DFT results

Task: estimate the MS-PBEl result for Cs₂AgAuTiS₄ (space group C222, No. 21) (0.5 GPa).
Answer: V/N 28.4 Å³ per atom

Task: estimate the HSE06 result for Cd₃HgS₃Se (space group Pm, No. 6).
Answer: V/N 26.5 Å³ per atom

Task: estimate the r2SCAN result for YSc2AlN4 (space group Cmmm) (+1.2% biaxial strain in the (010) plane).
Answer: V/N 11.6 Å³ per atom

Q: What does HSE06 give for La₄Pt₂Si₅Ge (space group Fmm2, No. 42)?
A: The V/N is 22.0 Å³ per atom.

Q: What does mBEEF give for CdZnS₂ (space group I4̄2d, No. 122)?
A: The V/N is 22.6 Å³ per atom.

Q: What does PET-OMat-S (machine-learned potential) give for Ta2WTi2 (space group I4mm)?
A: The V/N is 17.3 Å³ per atom.

Task: estimate the AM05 result for LiYPtSn (space group F4̄3m, No. 216).
Answer: V/N 18.3 Å³ per atom

Measurements on unstrained YNbO4 (C2/c) find a volume of 12.22 Å³/atom (diffraction).
Task: estimate the PET-OMAD-S (machine-learned potential) result for tetragonal YNbO₄ (space group I4₁/a, No. 88) (under biaxial strain of +0.8% in the (001) plane).
Answer: V/N 12.3 Å³ per atom

Task: estimate the SCAN+rVV10 result for RbLiGeF₆ (space group P312, No. 149).
Answer: V/N 14.9 Å³ per atom

Task: estimate the PET-MAD-S 1.6 (machine-learned potential) result for Hg₃SSe₂ (space group P3m1, No. 156) (-0.8% uniaxial strain parallel to [112̄0]).
Answer: V/N 28.5 Å³ per atom

Q: What does LDA give for NbRuAs (space group F4̄3m, No. 216)?
A: The V/N is 16.7 Å³ per atom.

Q: What does r2SCAN give for AlBN₂ (space group P4̄m2, No. 115) (5 GPa)?
A: The V/N is 7.9 Å³ per atom.

In experiments on unstrained SiC (6-layer polytype, P63mc), the volume is 10.36 Å³/atom (diffraction).
Task: estimate the Vashishta (force field) result for moissanite-6H (SiC) (under biaxial strain of +3% in the (112̄0) plane).
Answer: V/N 10.7 Å³ per atom

Task: estimate the r2SCAN result for TiPd₅Si₄ (space group P4/mmm, No. 123).
Answer: V/N 14.3 Å³ per atom

In the lab, BaAg2S2 (P-3m1) shows a volume of 23.97 Å³/atom (diffraction).
Task: estimate the WC result for BaAg₂S₂ (space group I4/mmm, No. 139).
Answer: V/N 21.7 Å³ per atom

Task: estimate the AM05 result for BaVO₂H (space group P4/mmm, No. 123).
Answer: V/N 12.1 Å³ per atom

Task: estimate the r2SCAN result for TaNbGaB (space group Cm, No. 8).
Answer: V/N 15.0 Å³ per atom

Q: What does PET-MAD-S 1.6+D3(BJ) (machine-learned potential) give for GaBNP (space group Pmc21) (-2.4% uniaxial strain along [100])?
A: The V/N is 11.5 Å³ per atom.

Task: estimate the r2SCAN result for InGaBP₃ (space group P3m1, No. 156) (under biaxial strain of -0.5% in the (0001) plane).
Answer: V/N 18.9 Å³ per atom

Task: estimate the r2SCAN result for Mo₂Ru (space group I4/mmm, No. 139).
Answer: V/N 15.2 Å³ per atom

Task: estimate the vdW-DF-cx result for AuNi₂In (space group F222, No. 22).
Answer: V/N 14.4 Å³ per atom

Q: What does PBEsol give for Ge2Sn3 (space group R3m) (+1.5% biaxial strain in the (0001) plane)?
A: The V/N is 30.5 Å³ per atom.

Task: estimate the MACE-MPA-0 (machine-learned potential) result for BaCd₃S₄ (space group P4/mmm, No. 123) (2 GPa).
Answer: V/N 23.7 Å³ per atom

Q: What does r²SCAN+rVV10 give for CaMgLaAg (space group F4̄3m, No. 216)?
A: The V/N is 28.1 Å³ per atom.